Computed values

Q: What does r²SCAN give for TiWRu3Co3 (space group P-4m2, tetragonal)?
A: The lattice constant a is 3.706 Å and the lattice constant c is 7.385 Å.

Q: What does r²SCAN give for Zr substituting for Sr in SrNiSn3 (space group I4mm) (1 in 5)?
A: The lattice constant a is 4.749 Å, the lattice constant c is 10.81 Å, the mean distance from the doped site to its 17 nearest neighbours is 3.653 Å and the change in volume per atom is -0.677 %.

Task: estimate the r²SCAN result for a Li_{Cu} center in Ti5Cu (space group Cmmm, orthorhombic) (1 of 6 replaced).
Answer: lattice constant a 4.044 Å, lattice constant b 11.95 Å, lattice constant c 4.048 Å, mean distance from the doped site to its 12 nearest neighbours 2.894 Å and change in volume per atom 0.826 %

Task: estimate the r²SCAN result for a Sb_{Zn} center (site 1 of 4) in HgZn4S2Te3 (space group Cm, monoclinic) (1 of 12 replaced).
Answer: lattice constant a 14.22 Å, lattice constant b 4.146 Å, lattice constant c 10.49 Å, mean distance from the doped site to its 4 nearest neighbours 2.944 Å and change in volume per atom 1.886 %

Q: What does r²SCAN give for Ru2CoNi2Al5 (space group P4/mmm, tetragonal)?
A: The lattice constant a is 2.948 Å and the lattice constant c is 14.21 Å.

Q: What does r²SCAN give for ZrMo2O8 (space group C2/c)?
A: The lattice constant a is 11.53 Å, the lattice constant b is 7.890 Å, the lattice constant c is 7.483 Å, the density is 4.748 g/cm³, the mean distance to the nearest neighbour is 1.831 Å and the β of the conventional cell is 122.3 °.
In the lab, ZrMo2O8 (C2/c) shows a = 11.424, b = 7.93, c = 7.461 Å (single crystal, 293 K, single-crystal X-ray diffraction, on the paper's own axes) and a density of 4.771 g/cm³ (monoclinic, powder, X-ray density, X-ray diffraction).

Task: estimate the r²SCAN result for Ga substituting for Ge in GeSi11 (space group C222) (1 in 4).
Answer: lattice constant a 5.468 Å, lattice constant b 16.38 Å, lattice constant c 5.454 Å, mean distance from the doped site to its 4 nearest neighbours 2.386 Å and change in volume per atom 0.038 %

Q: What does r²SCAN give for a Lu_{La} center (6-fold site) in La3AgO6 (space group P2/m, monoclinic) (1 of 12 replaced)?
A: The lattice constant a is 3.940 Å, the lattice constant b is 5.731 Å, the lattice constant c is 6.966 Å, the mean distance from the doped site to its 6 nearest neighbours is 2.276 Å and the change in volume per atom is -1.415 %.

Task: estimate the r²SCAN result for P substituting for S (next to 6 Mg) in MgPbSSe (space group P-6m2) (1 in 8).
Answer: lattice constant a 3.972 Å, lattice constant c 13.85 Å, mean distance from the doped site to its 6 nearest neighbours 2.751 Å and change in volume per atom 0.387 %

Q: What does r²SCAN give for Tl substituting for In in In2CuMnS4 (space group I-42m) (1 in 8)?
A: The lattice constant a is 5.787 Å, the lattice constant c is 11.11 Å, the mean distance from the doped site to its 4 nearest neighbours is 2.914 Å and the change in volume per atom is 1.276 %.

Task: estimate the HSE06+D3 result for Sc2H2ClBr3 (space group P3m1, trigonal).
Answer: lattice constant a 3.556 Å and lattice constant c 13.95 Å

Q: What does GGA-PBEsol give for Mn3Sn (space group P63/mmc)?
A: The lattice constant a is 5.368 Å, the lattice constant c is 4.248 Å, the density is 8.883 g/cm³, the mean distance to the nearest neighbour is 2.495 Å and the mean distance from Mn to its 12 nearest neighbours is 2.644 Å.

Task: estimate the r²SCAN result for Si substituting for Sn (next to 4 Ge) in SnGe (space group R-3m) (1 in 16).
Answer: lattice constant a 4.307 Å, lattice constant c 42.48 Å, mean distance from the doped site to its 4 nearest neighbours 2.479 Å and change in volume per atom -1.868 %

Task: estimate the r²SCAN result for In4AlAsSb4 (space group P1).
Answer: lattice constant a 4.514 Å, lattice constant b 6.372 Å and lattice constant c 11.93 Å

Task: estimate the r²SCAN result for SrMg6La5 (space group C2/m, monoclinic).
Answer: lattice constant a 9.822 Å, lattice constant b 17.00 Å and lattice constant c 5.670 Å

Q: What does r²SCAN give for a Be_{Mg} center in geikielite (magnesium titanate) (1 of 8 replaced)?
A: The lattice constant a is 5.021 Å, the lattice constant c is 13.97 Å, the mean distance from the doped site to its 6 nearest neighbours is 2.248 Å and the change in volume per atom is -0.621 %.